{"compound": "TaNb2Ge6", "space_group": "C222", "method": "PET-OMat-S (machine-learned potential)", "G_VRH [GPa]": 92.64, "isotropic Young's modulus in the Voigt–Reuss–Hill (VRH) scheme [GPa]": 229.3, "ν_VRH": 0.238, "polycrystalline longitudinal elastic wave velocity v_l [km s⁻¹]": 5.474, "transverse elastic wave velocity in the polycrystal [km s⁻¹]": 3.211, "Debye temperature from elastic constants [K]": 416.5}
{"compound": "hexagonal Ac2O3", "space_group": "P-3m1", "system": "at 8 GPa", "method": "DFT (r2SCAN)", "V/N [Å³ per atom]": 17.1, "expt.": "Ac2O3 (P-3m1) at ambient pressure: volume = 18.16 Å³/atom (diffraction)"}
{"compound": "BaCaBeSb2", "space_group": "Cmc21", "system": "pressurized to 1.5 GPa", "method": "hybrid DFT (HSE06)", "theoretical VBM–CBM gap [eV]": 0.56}
{"compound": "Y2RuCo3", "space_group": "R-3m", "method": "DFT (r2SCAN)", "V/N [Å³ per atom]": 16.3}
{"compound": "YSbV2O8", "space_group": "P2", "method": "DFT (r2SCAN)", "remark": "doubtful", "directional harmonic mean hole mass ⟨1/m_h*⟩⁻¹ [m0]": 1.811}
{"compound": "NiAl7", "space_group": "Fm-3m", "method": "rSCAN", "V/N [Å³ per atom]": 14.8}
{"compound": "CaYCdAg", "space_group": "F-43m", "method": "MACE-MPA-0 (machine-learned potential)", "formation enthalpy [eV per atom]": -0.33}
{"compound": "Cd3Te2Cl2", "space_group": "I213", "method": "mBEEF", "theoretical direct band gap [eV]": 2.165}
{"compound": "monoclinic HfO2", "space_group": "P21/c", "method": "r2SCAN+SOC", "theoretical VBM–CBM gap [eV]": 4.59, "expt.": "band gap = 6.0 eV (monoclinic, approximate)"}
{"compound": "LaZn", "space_group": "Pm-3m", "method": "DFT (PBEsol)", "elastic stiffness c44 [GPa]": 39.22, "ν_VRH": 0.284, "polycrystalline longitudinal elastic wave velocity v_l [km s⁻¹]": 3.632, "transverse elastic wave velocity in the polycrystal [km s⁻¹]": 1.994, "Debye temperature from elastic constants [K]": 226.0}
{"compound": "LiBaGaBi2", "space_group": "I-4m2", "method": "DFT (LDA)", "theoretical VBM–CBM gap [eV]": 0.00}
{"compound": "CsTaOCl4", "space_group": "C2", "method": "DFT (PBEsol)", "remark": "doubtful", "CBM effective mass [m0]": 1.73}